Computed values

Q: What does HISS give for NiTa7 [P4/mmm]?
A: The computed band gap E_g is 0.00 eV.

Task: estimate the hybrid DFT (HSE06) result for wurtzite ZnTe.
Answer: computed band gap E_g 2.26 eV
Experiment gives ZnTe (P63mc) a band gap of 2.3 eV (nanostructure, micro-photoluminescence of single nanowires at room temperature).

Q: What does hybrid DFT (HSE06) give for Pt (under biaxial strain of +0.5% in the (110) plane)?
A: The computed band gap E_g is 0.00 eV.
In experiments on unstrained Pt (Fm-3m), the band gap is 0 eV (a metal, no gap).

Q: What does hybrid DFT (HSE06) give for orthorhombic Cs2Na2HfTe4 [#21]?
A: The computed band gap E_g is 2.90 eV.

Q: What does hybrid DFT (HSE06) give for MgTiCuPt [I-4m2] (on the lattice of MgTiIrPt)?
A: The computed band gap E_g is 0.00 eV.

Q: What does HSE06+D3(BJ) give for Hf2SnS2Se4 [P3m1] (+3% biaxial strain in the (0001) plane)?
A: The computed band gap E_g is 1.09 eV.

Task: estimate the hybrid DFT (HSE06) result for MgScCu2 [Fm-3m] (-1% biaxial strain in the (111) plane).
Answer: computed band gap E_g 0.00 eV

Q: What does HISS+SOC give for tetragonal La2CaAl [#123]?
A: The computed band gap E_g is 0.00 eV.

Task: estimate the DFT (PBEsol) result for cubic double perovskite Sr2AlTaO6.
Answer: computed band gap E_g 3.59 eV

Task: estimate the evGW0@r2SCAN result for zinc-blende ZnS [F-43m] (+2% biaxial strain in the (110) plane).
Answer: computed band gap E_g 3.50 eV
Experiment gives unstrained ZnS (sphalerite, F-43m) a band gap of 3.6 eV (at Γ).

Task: estimate the DD-RSH-CAM+SOC result for LaMoN3 [Pmc21] (+0.8% uniaxial strain along [010]).
Answer: computed band gap E_g 1.69 eV

Task: estimate the hybrid DFT (HSE06) result for tetragonal Zr6WPt [#139] (-2.4% strain along [110], no Poisson relaxation).
Answer: computed band gap E_g 0.00 eV